Computed values

fcc copper; DFT-PBEsol; elastic tensor component C44: 91.71 GPa; Poisson's ratio (Voigt–Reuss–Hill average): 0.341; longitudinal acoustic velocity (polycrystalline average): 5.111 km/s; transverse elastic wave velocity in the polycrystal: 2.511 km/s; Θ_D (elastic): 373.5 K; vs experiment: C44 = 75.4 GPa (single crystal, 298 K, adiabatic), Poisson's ratio = 0.343 (rolled), longitudinal speed of sound = 4.76 km/s (polycrystal, 295 K), transverse speed of sound = 2325 m/s (293 K), Debye temperature = 343 K (compiled low-temperature limit)
Ru (ruthenium) in Fm-3m, cubic; DFT (LDA); elastic tensor component C44: 286.5 GPa; Poisson's ratio (Voigt–Reuss–Hill average): 0.254; longitudinal acoustic velocity (polycrystalline average): 7.163 km/s; transverse elastic wave velocity in the polycrystal: 4.116 km/s; Θ_D (elastic): 575.6 K; vs experiment: Ru (hcp, P63/mmc): Poisson's ratio = 0.25, longitudinal speed of sound = 6530 m/s (293 K), transverse speed of sound = 3740 m/s; Ru (hexagonal, P63/mmc): Debye temperature = 600 K
Fe (iron) in Fm-3m, cubic; DFT-r2SCAN (remark: doubtful); elastic tensor component C44: 269.5 GPa; Poisson's ratio (Voigt–Reuss–Hill average): 0.254; longitudinal acoustic velocity (polycrystalline average): 7.761 km/s; transverse elastic wave velocity in the polycrystal: 4.458 km/s; Θ_D (elastic): 685.7 K; vs experiment: Fe (Im-3m): Poisson's ratio = 0.291 (treated as isotropic solid), longitudinal speed of sound = 5950 m/s (polycrystal, electrolytic), transverse speed of sound = 3.2 km/s (isotropic average); Fe (α, bcc, Im-3m): Debye temperature = 467 K
YLuScAlO6 in R3; MACE-MPA-0 (machine-learned potential); elastic tensor component C44: 77.13 GPa; Poisson's ratio (Voigt–Reuss–Hill average): 0.301; longitudinal acoustic velocity (polycrystalline average): 6.797 km/s; transverse elastic wave velocity in the polycrystal: 3.629 km/s; Θ_D (elastic): 523.8 K
NbC (niobium carbide) in Fm-3m, cubic, on the lattice of HfC; DFT-PBEsol; elastic tensor component C44: 154.3 GPa; Poisson's ratio (Voigt–Reuss–Hill average): 0.191; longitudinal acoustic velocity (polycrystalline average): 7.833 km/s; transverse elastic wave velocity in the polycrystal: 4.841 km/s; Θ_D (elastic): 690.4 K; vs experiment: unstrained NbC (Fm-3m): Poisson's ratio = 0.22 (experiment of Brown et al. 1966); unstrained NbC (NaCl type, Fm-3m): Debye temperature = 761 K (calorimetric); unstrained NbC (rock salt, Fm-3m): C44 = 150 GPa (single crystal)
LaInTe3 in P3m1, trigonal; MACE-MPA-0+D3(BJ) (machine-learned potential); elastic tensor component C44: 11.88 GPa; Poisson's ratio (Voigt–Reuss–Hill average): 0.394
ordered In0.75Al0.25P in P3m1, trigonal; SevenNet-l3i5+D3(BJ) (machine-learned potential); elastic tensor component C44: 28.13 GPa
InGa6YN8 in P-42m, tetragonal; PET-MAD-S 1.6 (machine-learned potential); elastic tensor component C44: 105.1 GPa
ordered ZnSe0.5Te0.5 in P3m1, trigonal; PET-OMat-S+D3(BJ) (machine-learned potential); elastic tensor component C44: 17.59 GPa; Poisson's ratio (Voigt–Reuss–Hill average): 0.319; longitudinal acoustic velocity (polycrystalline average): 3.883 km/s; transverse elastic wave velocity in the polycrystal: 2.000 km/s; Θ_D (elastic): 226.7 K
ordered InP0.2As0.8 in R3m, rhombohedral; PET-OMAD-S (machine-learned potential); elastic tensor component C44: 22.32 GPa; Poisson's ratio (Voigt–Reuss–Hill average): 0.297; hardness (Vickers, empirical estimate): 3.911 GPa; longitudinal acoustic velocity (polycrystalline average): 4.067 km/s; transverse elastic wave velocity in the polycrystal: 2.184 km/s; Θ_D (elastic): 240.1 K
Cs2NaLaCl6 (cesium sodium lanthanum chloride) in P4/mmm, tetragonal; MACE-MPA-0 (machine-learned potential); elastic tensor component C44: 6.63 GPa; Poisson's ratio (Voigt–Reuss–Hill average): 0.272; longitudinal acoustic velocity (polycrystalline average): 3.050 km/s; transverse elastic wave velocity in the polycrystal: 1.706 km/s; Θ_D (elastic): 172.4 K
W in Im-3m; DFT-PBEsol; elastic tensor component C44: 150.6 GPa; Poisson's ratio (Voigt–Reuss–Hill average): 0.293; longitudinal acoustic velocity (polycrystalline average): 5.244 km/s; vs experiment: C44 = 151 GPa (bcc, single crystal, 298 K), Poisson's ratio = 0.27 (298 K, typical handbook value, wrought metal), longitudinal speed of sound = 5221 m/s (293 K, annealed)
SrAl2PbO6 in P4/mmm, tetragonal; SevenNet-l3i5 (machine-learned potential); elastic tensor component C44: 64.86 GPa; Poisson's ratio (Voigt–Reuss–Hill average): 0.342; longitudinal acoustic velocity (polycrystalline average): 5.994 km/s; transverse elastic wave velocity in the polycrystal: 2.938 km/s; Θ_D (elastic): 438.7 K
CuCoNi in I4mm, tetragonal; PET-OMat-S (machine-learned potential); elastic tensor component C44: 111.7 GPa; Poisson's ratio (Voigt–Reuss–Hill average): 0.307; longitudinal acoustic velocity (polycrystalline average): 5.557 km/s; transverse elastic wave velocity in the polycrystal: 2.930 km/s; Θ_D (elastic): 436.6 K
ordered Sc0.5In0.5N in P3m1, trigonal; MACE-MPA-0 (machine-learned potential); elastic tensor component C44: 42.96 GPa; Poisson's ratio (Voigt–Reuss–Hill average): 0.322; longitudinal acoustic velocity (polycrystalline average): 5.760 km/s; transverse elastic wave velocity in the polycrystal: 2.953 km/s; Θ_D (elastic): 397.2 K
Sn2Si3CGe4 in R3m, rhombohedral; GFN1-xTB (tight binding); elastic tensor component C44: 16.30 GPa; Poisson's ratio (Voigt–Reuss–Hill average): 0.363; hardness (Vickers, empirical estimate): 3.755 GPa; longitudinal acoustic velocity (polycrystalline average): 4.935 km/s; transverse elastic wave velocity in the polycrystal: 2.291 km/s; Θ_D (elastic): 274.7 K
Pt (platinum) in Fm-3m, cubic; DFT-PBEsol; elastic tensor component C44: 78.54 GPa; Poisson's ratio (Voigt–Reuss–Hill average): 0.394; longitudinal acoustic velocity (polycrystalline average): 4.200 km/s; transverse elastic wave velocity in the polycrystal: 1.756 km/s; Θ_D (elastic): 239.9 K; vs experiment: C44 = 76 GPa (fcc), Poisson's ratio = 0.38 (fcc), longitudinal speed of sound = 4.08 km/s (ultrasonic), transverse speed of sound = 1.67 km/s (polycrystal, 293 K), Debye temperature = 240 K (calorimetric, low-temperature limit)
MgZnSn2O6 in R3, rhombohedral; MACE-MPA-0 (machine-learned potential); elastic tensor component C44: 43.11 GPa
CrMoN2 in P3m1, trigonal; MACE-MPA-0 (machine-learned potential); elastic tensor component C44: 158.5 GPa; Poisson's ratio (Voigt–Reuss–Hill average): 0.297; longitudinal acoustic velocity (polycrystalline average): 8.682 km/s; transverse elastic wave velocity in the polycrystal: 4.663 km/s; Θ_D (elastic): 737.9 K
B1 lanthanum antimonide; DFT-PBEsol; elastic tensor component C44: 18.14 GPa
Cs2SiBrI5 in I4mm, tetragonal; PET-OMAD-S (machine-learned potential); elastic tensor component C44: 7.82 GPa; Poisson's ratio (Voigt–Reuss–Hill average): 0.257; longitudinal acoustic velocity (polycrystalline average): 1.975 km/s; transverse elastic wave velocity in the polycrystal: 1.129 km/s; Θ_D (elastic): 110.2 K
fluorite-type AuGa2; DFT-PBE; elastic tensor component C44: 21.76 GPa
HgZn2S3 in P3m1, trigonal; PET-MAD-S 1.6 (machine-learned potential); elastic tensor component C44: 19.37 GPa; Poisson's ratio (Voigt–Reuss–Hill average): 0.341; longitudinal acoustic velocity (polycrystalline average): 4.250 km/s; transverse elastic wave velocity in the polycrystal: 2.088 km/s; Θ_D (elastic): 250.7 K
paraelectric lithium niobate; SevenNet-0 (machine-learned potential); elastic tensor component C44: 77.15 GPa